ZrOSe in P2_13, no. 198 / HSE06 / calculated bandgap energy: 2.95 eV
TiSn9O20 in C2/m, no. 12 / evGW0 / calculated bandgap energy: 3.86 eV
orthorhombic copper zinc silicon selenide / HSE06+D3 / calculated bandgap energy: 1.86 eV [lab value: band gap 2.2 eV (wurtz-stannite, 300 K, indirect)]
ZrFe4P2 in P4_2/mnm, no. 136 / r2SCAN / calculated bandgap energy: 0.00 eV
LaY3Se4 in R-3m / r2SCAN+rVV10 / calculated bandgap energy: 0.00 eV
Ag4Ga in I4/m, no. 87 / r2SCAN / calculated bandgap energy: 0.00 eV
spinel Y2MgSe4 / G0W0 with spin-orbit coupling / calculated bandgap energy: 2.88 eV
lead disulfide in P6_3mc, no. 186 / optB86b-vdW / calculated bandgap energy: 0.00 eV
Na3LiTh2S6 in C2/m / HSE06 / calculated bandgap energy: 3.78 eV
potassium tetratitanate in C2/m, no. 12 / HSE06 / calculated bandgap energy: 4.81 eV [lab value: band gap 3.54 eV (optical absorption edge)]
Ba3TiO5 in I4/mcm / HSE06 / calculated bandgap energy: 4.17 eV
Sr2CoO3 in Immm, no. 71 / HSE06 / calculated bandgap energy: 2.31 eV
Zn2GeSiAs4 in I-4 / HSE06 / calculated bandgap energy: 1.42 eV
In2V2O7 in Fd-3m / HSE06 / calculated bandgap energy: 1.94 eV
La4Ti3O12 in R-3 / HSE06 / calculated bandgap energy: 4.57 eV [lab value: optical gap 3.9 eV (at an unstated temperature, from a diffuse-reflectance Tauc plot, on a powder)]
orthorhombic barium metatitanate / DD-r2SCANH with spin-orbit coupling / calculated bandgap energy: 4.26 eV [lab value: BaTiO3 (tetragonal, P4mm): band gap 3.3 eV]
chalcopyrite copper thiogallate / r2SCAN0 / calculated bandgap energy: 3.23 eV [lab value: band gap 2.5 eV (chalcopyrite, 298 K, direct)]
neodymium disulfide in P2_1/c, no. 14 / HSE06 (remark: 4f levels left out) / calculated bandgap energy: 1.04 eV
MgZn2BeO4 in Pmn2_1, no. 31 / HSE06 / calculated bandgap energy: 4.11 eV
SrCaMgBi2 in Cmc2_1, no. 36 / r2SCAN+rVV10 / calculated bandgap energy: 0.52 eV
Ca2Ga2SiO6(OH)2 in I-42m / HSE06 / calculated bandgap energy: 5.57 eV
Sb4Se3 in Pnma, no. 62 / HSE06+D3 / calculated bandgap energy: 1.24 eV
ordered Mg0.5Cd0.5Se in I-42d, no. 122 / DD-r2SCANH with spin-orbit coupling / calculated bandgap energy: 3.09 eV
CaZrV2O8 in I-4m2, no. 119 / HSE06 / calculated bandgap energy: 3.98 eV